Simulation summary

1. monoclinic Lu₂TaNbO₈ (space group No. 3): SevenNet-l3i5 (machine-learned potential) volume 12.1 Å³ per atom
2. CuZrF6 (space group P-1): DFT-r2SCAN density 3.990 g/cm³, mean distance to the nearest neighbour 1.951 Å, lattice constant a 5.164 Å, lattice constant b 5.209 Å, lattice constant c 5.513 Å, mean distance from the Zr site to its 6 nearest neighbours 2.021 Å
3. triclinic C₆H₁₂N₂Te₄ (space group No. 2): rVV10 energy of formation 0.03 eV per atom
4. orthorhombic Ti₄NiCu₃ (space group No. 25): PET-OMat-S (machine-learned potential) bulk modulus 132 GPa
5. monoclinic Lu₂Si₂Se₇ (space group No. 12): LAK theoretical smallest direct gap 1.689 eV
6. orthorhombic SrHgGeSe₄ (space group No. 40), under 3 GPa pressure: r²SCAN0 theoretical band gap 2.79 eV [experimental value: SrHgGeSe4 (Ama2) at ambient pressure: band gap = 2.42 eV (powder)]
7. S (space group P-1), at 1.5 GPa: HSE12s theoretical band gap 3.16 eV [experimental value: S (native sulfur, Fddd) at ambient pressure: band gap = 2.6 eV (approximate)]
8. 6H-silicon carbide: GFN1-xTB (tight binding) volume 11.3 Å³ per atom [experimental value: volume = 10.36 Å³/atom (6-layer polytype, diffraction)]